Simulation summary

Compound; Symmetry; Theory; Volume per atom [Å³ per atom]; experimental value
A15 Nb3Ir; -; SCAN; 17; volume = 16.89 Å³/atom (diffraction)
NaYSeTe; No. 160; DFT-PBEsol; 28; -